Computed values

GaFeO3 (space group R-3), -1.5% uniaxial strain along [1-100] / DFT (PBEsol) / lattice constant a: 4.981 Å / lattice constant c: 13.60 Å / density: 5.856 g/cm³ / mean distance to the nearest neighbour: 1.925 Å / shortest distance from Ga to its first shell of neighbours: 1.929 Å / longest distance from Ga to its first shell of neighbours: 2.076 Å; vs measured: unstrained GaFeO3 (orthorhombic, Pna21): density 5.53 g/cm³ (single crystal, X-ray density, Ga(2-x)Fe(x)O3 with x near 1, X-ray diffraction)
TaNb2C3 (space group P-3m1), +0.8% biaxial strain in the (0001) plane / DFT (PBE) / lattice constant a: 3.190 Å / lattice constant c: 7.716 Å / density: 9.838 g/cm³ / mean distance to the nearest neighbour: 2.240 Å / shortest distance from Nb to its first shell of neighbours: 2.241 Å / longest distance from Nb to its first shell of neighbours: 2.259 Å
SrPSe3 (space group P21/c, No. 14), -1.5% biaxial strain in the (001) plane / DFT (PBE) / lattice constant a: 7.015 Å / lattice constant b: 7.778 Å / lattice constant c: 12.08 Å / density: 4.310 g/cm³ / mean distance to the nearest neighbour: 2.405 Å / shortest distance from Sr to its first shell of neighbours: 3.185 Å; vs measured: SrPSe3 (P21/c): a = 6.963 Å (single crystal, single-crystal X-ray diffraction, on the paper's own axes)
LiBiTa2N4 (space group I-4m2, No. 119) / DFT (PBEsol) / lattice constant a: 4.506 Å / lattice constant c: 9.105 Å / density: 11.39 g/cm³ / mean distance to the nearest neighbour: 2.193 Å
trigonal Te (space group P3121), at 4.5 GPa / PBE+D3(BJ) / lattice constant a: 4.113 Å / lattice constant c: 5.960 Å / density: 7.278 g/cm³ / mean distance to the nearest neighbour: 2.919 Å / shortest distance from Te to its first shell of neighbours: 2.919 Å / longest distance from Te to its first shell of neighbours: 2.919 Å; vs measured: Te (trigonal, P3121) at ambient pressure: density 6.2316 g/cm³ (300 K, X-ray density); Te (α, P3121) at ambient pressure: a = 4.45, c = 5.93 Å
Ni2Al5 (space group I4/mmm, No. 139), -1.2% uniaxial strain along [110] / DFT (PBEsol) / lattice constant a: 2.805 Å / lattice constant c: 24.26 Å / density: 4.389 g/cm³ / mean distance to the nearest neighbour: 2.556 Å / shortest distance from Al to its first shell of neighbours: 2.446 Å / longest distance from Al to its first shell of neighbours: 2.895 Å
Bi2O2Se (space group I4/mmm), +3% uniaxial strain along [001] / DFT (PBEsol) / lattice constant a: 3.853 Å / lattice constant c: 12.51 Å / density: 9.457 g/cm³ / mean distance to the nearest neighbour: 2.512 Å / shortest distance from Se to its first shell of neighbours: 3.286 Å / longest distance from Se to its first shell of neighbours: 3.853 Å; vs measured: unstrained Bi2O2Se (tetragonal layered, I4/mmm): a = 3.88, c = 12.16 Å
Tb5Ni2Sb (space group I4/mcm, No. 140) / DFT (PBE) / lattice constant a: 7.688 Å / lattice constant c: 13.31 Å
Y2Sc3In2N7 (space group R3m, No. 160) / DFT (PBEsol) / lattice constant a: 3.297 Å / lattice constant c: 55.57 Å / density: 6.097 g/cm³ / mean distance to the nearest neighbour: 2.294 Å / shortest distance from In to its first shell of neighbours: 2.325 Å / longest distance from In to its first shell of neighbours: 2.341 Å
wurtzite BeTe (space group P63mc) / DFT (PBEsol) / lattice constant a: 3.953 Å / lattice constant c: 6.528 Å / density: 5.135 g/cm³ / mean distance to the nearest neighbour: 2.427 Å; vs measured: BeTe (F-43m): density 5.09 g/cm³
RbAg2FeO3 (space group Pnma) / PBE+U / lattice constant a: 6.998 Å / lattice constant b: 6.344 Å / lattice constant c: 10.26 Å
TaNbMo2Co8 (space group P3m1, No. 156), +2% uniaxial strain along [1-100] / DFT (PBEsol) / lattice constant a: 4.719 Å / lattice constant c: 7.570 Å / density: 10.79 g/cm³ / mean distance to the nearest neighbour: 2.428 Å / shortest distance from Mo to its first shell of neighbours: 2.661 Å / longest distance from Mo to its first shell of neighbours: 2.872 Å
InS, sheet / DFT (PBEsol) / lattice constant a: 3.842 Å / mean distance to the nearest neighbour: 2.517 Å / height between the outermost atoms: 5.157 Å / shortest distance from S to its first shell of neighbours: 2.517 Å / longest distance from S to its first shell of neighbours: 2.517 Å
In3GaSe2S2 (space group P3m1), -3.6% biaxial strain in the (0001) plane / PBE+D3(BJ) / lattice constant a: 3.739 Å / lattice constant c: 16.60 Å / density: 5.257 g/cm³ / mean distance to the nearest neighbour: 2.519 Å / shortest distance from In to its first shell of neighbours: 2.504 Å / longest distance from In to its first shell of neighbours: 2.772 Å
BiTe3 (space group R3m, No. 160) / DFT (PBEsol) / lattice constant a: 4.181 Å / lattice constant c: 24.95 Å / density: 7.806 g/cm³ / mean distance to the nearest neighbour: 3.157 Å
CuIn2Al3O8 (space group Cm, No. 8), -1.6% biaxial strain in the (001) plane / DFT (PBE) / lattice constant a: 16.82 Å / lattice constant b: 3.216 Å / lattice constant c: 5.841 Å / density: 5.298 g/cm³ / mean distance to the nearest neighbour: 1.892 Å / shortest distance from Al to its first shell of neighbours: 1.781 Å
PtPdSe2S2, sheet / DFT (PBE) / lattice constant a: 5.614 Å / lattice constant b: 5.741 Å / mean distance to the nearest neighbour: 2.305 Å / height between the outermost atoms: 1.398 Å / shortest distance from Pt to its first shell of neighbours: 2.322 Å / longest distance from Pt to its first shell of neighbours: 2.451 Å
Al3As2Sb (space group P3m1), -0.75% uniaxial strain along [1-100] / DFT (PBEsol) / lattice constant a: 4.099 Å / lattice constant c: 20.40 Å / density: 3.924 g/cm³ / mean distance to the nearest neighbour: 2.503 Å / shortest distance from As to its first shell of neighbours: 2.468 Å / longest distance from As to its first shell of neighbours: 2.500 Å
β-MoSi2 (space group P6222), +1.6% uniaxial strain along [1-100] / DFT (PBEsol) / lattice constant a: 4.629 Å / lattice constant c: 6.543 Å / density: 6.296 g/cm³ / mean distance to the nearest neighbour: 2.547 Å / shortest distance from Mo to its first shell of neighbours: 2.557 Å / longest distance from Mo to its first shell of neighbours: 2.708 Å; vs measured: unstrained MoSi2 (C40, hexagonal, P6222): density 6.29 g/cm³ (X-ray); unstrained MoSi2 (CrSi2 type (C40), high-temperature, P6222): a = 4.642 Å
YScAl2N4 (space group Pmm2, No. 25) / DFT (PBEsol) / lattice constant a: 3.058 Å / lattice constant b: 4.542 Å / lattice constant c: 6.141 Å / density: 4.747 g/cm³ / mean distance to the nearest neighbour: 2.099 Å / shortest distance from N to its first shell of neighbours: 2.020 Å
SnGe2SiO8 (space group Immm, No. 71), +1.5% uniaxial strain along [001] / DFT (PBEsol) / lattice constant a: 5.824 Å / lattice constant b: 6.268 Å / lattice constant c: 6.483 Å / density: 5.895 g/cm³ / mean distance to the nearest neighbour: 1.852 Å / shortest distance from Si to its first shell of neighbours: 1.764 Å
Sc3TaO7 (space group C2221, No. 20), +0.8% biaxial strain in the (010) plane / DFT (PBEsol) / lattice constant a: 7.262 Å / lattice constant b: 9.947 Å / lattice constant c: 7.121 Å / density: 5.524 g/cm³ / mean distance to the nearest neighbour: 2.018 Å / shortest distance from Sc to its first shell of neighbours: 2.053 Å
CsFeS2 (space group Immm, No. 71), +3% biaxial strain in the (001) plane / DFT (PBE) / lattice constant a: 5.486 Å / lattice constant b: 7.436 Å / lattice constant c: 12.20 Å / density: 3.375 g/cm³ / mean distance to the nearest neighbour: 2.553 Å / shortest distance from Fe to its first shell of neighbours: 2.224 Å; vs measured: CsFeS2 (Immm): a = 5.42, b = 7.13, c = 11.92 Å (diffraction, on the paper's own axes); unstrained CsFeS2 (Immm): density 3.64 g/cm³ (X-ray density, X-ray diffraction)
Al4PSb3 (space group Pmm2, No. 25), -1% biaxial strain in the (001) plane / DFT (PBEsol) / lattice constant a: 4.192 Å / lattice constant b: 8.406 Å / lattice constant c: 6.028 Å / density: 3.941 g/cm³ / mean distance to the nearest neighbour: 2.518 Å / shortest distance from Sb to its first shell of neighbours: 2.629 Å
CrVS4 (space group P-6m2, No. 187), +1.5% biaxial strain in the (0001) plane / PBE+D3(BJ) / lattice constant a: 3.120 Å / lattice constant c: 11.61 Å / density: 3.922 g/cm³ / mean distance to the nearest neighbour: 2.322 Å / shortest distance from V to its first shell of neighbours: 2.339 Å / longest distance from V to its first shell of neighbours: 2.339 Å
LuYAl2O6 (space group R32, No. 155), at 1.5 GPa / r2SCAN meta-GGA / lattice constant a: 5.233 Å / lattice constant c: 12.55 Å / density: 6.928 g/cm³ / mean distance to the nearest neighbour: 1.947 Å / shortest distance from Al to its first shell of neighbours: 1.877 Å / longest distance from Al to its first shell of neighbours: 1.884 Å
TiMoN (space group F222, No. 22) / DFT (PBE) / lattice constant a: 6.005 Å / lattice constant b: 6.006 Å / lattice constant c: 8.023 Å / density: 7.246 g/cm³ / mean distance to the nearest neighbour: 2.083 Å
Sn2CSi (space group R3m, No. 160), +1% biaxial strain in the (0001) plane / DFT (PBE) / lattice constant a: 3.960 Å / lattice constant c: 19.63 Å / density: 5.186 g/cm³ / mean distance to the nearest neighbour: 2.180 Å / shortest distance from Si to its first shell of neighbours: 1.897 Å / longest distance from Si to its first shell of neighbours: 1.897 Å
CaAu2Si2 (space group I4/mmm, No. 139), at 6 GPa / DFT-LDA / lattice constant a: 4.196 Å / lattice constant c: 9.833 Å / density: 9.404 g/cm³ / mean distance to the nearest neighbour: 2.529 Å / mean distance from the Au site to its 4 nearest neighbours: 2.486 Å; vs measured: CaAu2Si2 (I4/mmm) at ambient pressure: a = 4.32, c = 10.02 Å (diffraction)
Re3B (space group Cmcm, No. 63), -2.25% biaxial strain in the (001) plane / r2SCAN meta-GGA / lattice constant a: 2.835 Å / lattice constant b: 9.141 Å / lattice constant c: 7.469 Å / density: 19.54 g/cm³ / mean distance to the nearest neighbour: 2.198 Å / shortest distance from Re to its first shell of neighbours: 2.188 Å; vs measured: Re3B (Cmcm): a = 2.89, b = 9.313, c = 7.258 Å (diffraction, on the paper's own axes); unstrained Re3B (Cmcm): density 19.66 g/cm³ (X-ray density)
CaBe2As2 (space group P-3m1, No. 164), +1% uniaxial strain along [0001] / r2SCAN meta-GGA / lattice constant a: 3.872 Å / lattice constant c: 6.867 Å / density: 3.873 g/cm³ / mean distance to the nearest neighbour: 2.455 Å / shortest distance from Ca to its first shell of neighbours: 2.956 Å / longest distance from Ca to its first shell of neighbours: 2.956 Å; vs measured: unstrained CaBe2As2 (P-3m1): a = 3.876 Å (Guinier powder X-ray diffraction)
α-ZrSi (space group Pnma), +1.5% biaxial strain in the (010) plane / DFT (PBE) / lattice constant a: 7.123 Å / lattice constant b: 3.760 Å / lattice constant c: 5.402 Å / density: 5.477 g/cm³ / mean distance to the nearest neighbour: 2.614 Å / shortest distance from Si to its first shell of neighbours: 2.477 Å; vs measured: ZrSi (Pnma): a = 6.968, b = 3.778, c = 5.291 Å (diffraction, on the paper's own axes); unstrained ZrSi (FeB type, Pnma): density 5.65 g/cm³ (x-ray)